Computed values

compound & symmetry & system & measured & method & remark & result \\
\hline
Sr2TaNbO7 & Cm & - & - & AM05 & - & calculated bandgap 4.19 eV \\
TiMo$_{5}$Si$_{4}$ & P4/mmm & - & - & HSE06 & - & atomic volume 14.2 Å³/atom \\
NaAgSe & P6$_{3}$/mmc & - & - & LDA & - & lowest ω$_{opt}$(Γ) (< 0 if imaginary) -69.14 cm^-1 \\
MoNiCu$_{2}$ & P4mm & - & - & r2SCAN+rVV10 & - & formation energy 0.08 eV/atom \\
BaPdAgIn & R3m & - & - & PBEsol & - & atomic volume 26.3 Å³/atom \\
PtNiO4 & C2/m & - & - & LDA & - & calculated bandgap 0.23 eV \\
La$_{3}$Y$_{2}$Ta$_{2}$O$_{12}$ & Cm & - & - & HISS+SOC & doubtful: it includes the strain energy of another functional's geometry & formation energy referenced to the C2/m phases of La$_{5}$Ta$_{2}$O$_{12}$ and Y$_{5}$Ta$_{2}$O$_{12}$ 27.88 meV per atom \\
Ti$_{2}$PdAgAl$_{2}$ & P$\bar{6}$m2 & - & - & r2SCAN & - & room-temperature resistivity 43.5 uOhm cm \\
SrMgAsBr & P4/nmm & - & - & PBEsol & without LO-TO splitting & highest Γ-point phonon frequency 272 cm^-1 \\
WNbCSn & P-6m2 & - & - & PET-MAD-S 1.6 (machine-learned potential) & - & bulk modulus K 153 GPa \\
RuPt & P4/nmm & - & - & r2SCAN & - & room-temperature resistivity 9.3 uOhm cm \\
SnGe$_{5}$C$_{2}$ & Cmm2 & at 6 GPa & - & PBEsol & - & ρ 6.232 g/cm3; mean nearest-neighbor separation 2.121 Å; shortest bond length from Ge to its first coordination sphere 1.989 Å \\
Hg$_{3}$ZnS$_{4}$ & I$\bar{4}$2m & - & - & r2SCAN+D3(BJ)+SOC & - & calculated E$_{g}$^dir 0.380 eV \\
MoAl$_{3}$ & P4/mmm & - & MoAl3 (Cm): volume = 15.11 Å³/atom (diffraction) & r2SCAN+SOC & - & atomic volume 15.5 Å³/atom \\
Ru2Co3 & C2/m & - & - & PBEsol & - & mean density of states in a window of roughly ±0.4 eV centred on E$_{F}$ 1.276 states/eV per atom; spin polarization near E$_{F}$ -29.72 %; maximum spin magnetic moment on a single atom 1.723 Bohr magnetons \\
Cs$_{2}$K$_{2}$Mg$_{4}$SbAs$_{3}$ & I4mm & -1.5% biaxial strain in the (001) plane & - & PBEsol & - & strain energy 2.223 meV per atom; mean in-plane stress σ$_{∥}$ (positive = tensile) -0.801 GPa \\